Computed values

Calculations on tetragonal GaAl3N4 (P-42m, No. 111) (-3% biaxial strain in the (001) plane) with PBE+D3 yield a theoretical largest spacing between adjacent energy levels near the Fermi level of 3.288 eV and a theoretical gap between the highest occupied and lowest unoccupied levels of 3.288 eV. Experiment gives Al0.75Ga0.25N (alloy, wurtzite, P63mc) a band gap of 5.25 eV (film, 300 K, deep-UV photoluminescence).
Calculations on orthorhombic Si3Ge2Sn (Imm2, No. 44) with PET-OMAD-S (machine-learned potential) (remark: without LO-TO splitting) yield an ω_max(Γ) of 450 cm⁻¹.